Computed values

molybdenum trifluoride (MoF₃) (Cmmm) was studied in r²SCAN+U, where its volume per atom equals 18 Å³/atom. Experimentally, MoF3 (Pm-3m) has a volume of 14.81 Å³/atom (diffraction).